Within PBE, rock-salt AgCl in Fm-3m ((110) plane strained biaxially by +3%) is found to have a ΔE vs. the undeformed cell of 3.457 meV atom⁻¹ and a mean in-plane stress σ∥ (positive = tensile) of 1.010 GPa.
layered LiNiO2 in R-3m (-1.5% biaxial strain in the (0001) plane) was studied in PBEsol, where its mean Fermi velocity ⟨vF⟩ equals 1.665 10⁵ m/s, its spin polarization around the Fermi energy equals 99.93 % and its maximum site-projected spin moment equals 0.746 Bohr magnetons.
Within PBE+D3(BJ), Br3 Cd1 Cs1 in P63/mmc is found to have a mean atomic volume of 35 A^3/atom. When Br3 Cd1 Cs1 (P63mc) is measured, the volume is 34.87 Å³/atom (293 K, diffraction).
Within PBEsol, Hf3TiN4 in Pm-3m is found to have an a-axis lattice constant of 4.436 Å, a ρ_calc of 12.16 g/cc, a mean nearest-neighbour (NN) spacing of 2.218 Å, a minimum first-shell coordination distance d_min of Hf of 2.218 Å and a longest Hf–X distance (X = first-shell neighbor) of 2.218 Å.